Calculated properties

* Li4BaSb2 in R-3m: MVS calculated band gap 1.1 eV
* Hf4AsSnN2 in P-6m2: OFR2 calculated band gap 0.0 eV
* tetragonal HfO$_2$, +3.6% shear strain between [001] and [110]: M06-2X calculated band gap 9.3 eV [measured: unstrained HfO2 (phase not stated): band gap = 5.68 eV (approximate value)]
* Sr2Nb2Se7 in Cmc21: PBEsol calculated band gap 0.0 eV
* monoclinic BaSe$_3$ in C2/m, #12: HSE06 calculated band gap 0.0 eV [measured: BaSe3 (P-421m): band gap = 1.6 eV (powder, optical absorption edge)]
* Li3VSe4 in P-43m: rSCAN calculated band gap 1.7 eV
* tetragonal NiCuSb in P4/nmm, #129: LDA calculated band gap 0.0 eV
* Zr3S2Se4 in P-3m1: rVV10+SOC (remark: doubtful: the gap is so narrow that the bands may be crossed or inverted) calculated band gap 0.1 eV